Simulation summary

Within rVV10, a nanosheet of monoclinic SnGeSSe3 (space group No. 11) (number of layers: 1) is found to have an electron affinity of 5.8 eV. Within SG4, monoclinic In3GaTeSe2S (space group No. 10) (remark: doubtful: it includes the strain energy of another functional's geometry) is found to have an energy of formation of -0.4 eV per atom. Within DFT-PBEsol, the Ti_Y defect (15-fold site) in hexagonal yttrium silicide Y5Si3 (space group No. 193) (1 in every 20 substituted) is found to have a lattice constant a of 8.332 Å, a lattice constant c of 6.239 Å, a mean distance from the doped site to its 15 nearest neighbours of 3.380 Å and a change in volume per atom of -1.910 %. tetragonal Pt2AgGa intermetallic (space group No. 123) was studied in r2SCAN+SOC, where its density of states within about 0.4 eV of the Fermi level equals 0.246 states/eV per atom. AgCuF6 (space group R-3) was studied in HISS, where its net moment equals 0.0 μB per atom. In experiments on GeS0.25Se0.75 (alloy, Pnma), the band gap is 1.27 eV (nanostructure, diffuse reflectance). Within AK13, the Cl_S defect in monoclinic Ge4SSe3 (space group No. 4) (1 in every 4 substituted) is found to have a theoretical widest gap near the Fermi level of 1.466 eV and a theoretical gap between filled and empty levels of 0.000 eV. Within DFT-PBEsol, cubic manganese cobalt boride Mn2Co21B6 (space group No. 225) is found to have a density of states within about 0.4 eV of the Fermi level of 1.223 states/eV per atom, a spin polarisation near the Fermi level of -20.20 % and a largest spin moment on one atom of 2.345 μB. Experiment gives undoped KV3O8 (P21/m) a band gap of 1.91 eV (powder, diffuse reflectance). The Li_K defect in monoclinic potassium trivanadate (KV3O8) (space group No. 11) (1 in every 4 substituted) was studied in r2SCAN0, where its theoretical widest gap near the Fermi level equals 4.445 eV and its theoretical gap between filled and empty levels equals 4.445 eV. Within WC, tetragonal CdBeZnHgTe4 (space group No. 82) is found to have a volume of 29 Å³ per atom. Within SevenNet-l3i5 (machine-learned potential), the Ge_Ru defect in orthorhombic ruthenium diboride (1 in every 8 substituted) is found to have a substitution energy of 1.6 eV. The V_Al⁰ defect (site 2 of 5) in orthorhombic Al4As3Sb (space group No. 38) (48-atom supercell, referenced to the pure elements) was studied in DFT-r2SCAN (remark: doubtful), where its defect formation energy equals 3.3 eV. tetragonal Sc2AgGa2 intermetallic (space group No. 127) was studied in DFT-r2SCAN, where its density of states within about 0.4 eV of the Fermi level equals 0.589 states/eV per atom. orthorhombic NbWCo10Pt2Al2 (space group No. 44) was studied in DFT-r2SCAN, where its density of states within about 0.4 eV of the Fermi level equals 0.798 states/eV per atom, its spin polarisation near the Fermi level equals -38.83 %, its largest spin moment on one atom equals 1.632 μB and its energy of mixing from NbCo5PtAl and WCo5PtAl in the Amm2 structure equals 0.965 meV/atom. Experimentally, Zr3O (R-3c) has a = 5.63, c = 15.592 Å (diffraction). Within DFT-r2SCAN, rhombohedral zirconium oxide Zr3O (space group No. 167) is found to have a lattice constant a of 5.658 Å and a lattice constant c of 15.58 Å. Within r2SCAN+D3(BJ), Cl substituting for Te in PtTe (space group R-3m) (1 in 14) is found to have a lattice constant a of 3.945 Å, a lattice constant c of 20.14 Å, a mean distance from the doped site to its 3 nearest neighbours of 2.573 Å and a change in volume per atom of -0.794 %. Within PET-MAD-S 1.6 (machine-learned potential), Cd2HgSSe2 (space group I-4m2) is found to have an elastic constant C44 of 22.50 GPa, a Poisson's ratio (Hill average) of 0.369, a longitudinal speed of sound in a polycrystal of 3.421 km/s, a transverse speed of sound in a polycrystal of 1.558 km/s and an elastic Debye temperature of 172.3 K. The (110) facet of tetragonal V5Cr4 intermetallic (space group No. 139) (12.3 Å slab) was studied in DFT-HSE06, where its density of states within about 0.2 eV of the Fermi level equals 0.726 states/eV per atom. The Mo_Ti defect in tetragonal TiRu2NiAl2 intermetallic (space group No. 99) (1 in every 4 substituted) was studied in SevenNet-l3i5 (machine-learned potential), where its substitution energy equals 0.9 eV. tetragonal strontium hafnium carbide SrHf7C8 (space group No. 123) (large pair separation) was studied in DFT-r2SCAN, where its shortest distance between the two Sr atoms equals 4.680 Å. The Mg_Ca defect (6-fold site) in rhombohedral calcium iridium oxide Ca4IrO6 (space group No. 167) (1 in every 16 substituted) was studied in DFT (LDA), where its net spin moment of the cell equals 3.943 μB and its largest spin moment on one atom equals 0.542 μB. The (110) surface of Zr2NbAu (space group P4/mmm) (9.7 Å film) was studied in r2SCAN+SOC, where its work function equals 4.1 eV. The (11-20) facet of trigonal Ru2CoNi3 intermetallic (space group No. 156) (5.2 Å slab) was studied in DFT-PBEsol, where its mean distance to the nearest neighbour equals 2.387 Å, its distance between the film's outermost nuclei equals 3.854 Å and its shortest distance between two atoms equals 2.333 Å. Within PET-OMat-S (machine-learned potential), V3C2 (space group R-3c) is found to have a lowest optical phonon at the zone centre (negative if imaginary) of 179.7 cm⁻¹. Within DFT-PBEsol, rhombohedral CdCoC2O6 (space group No. 148) is found to have a largest spin moment on one atom of 2.557 μB.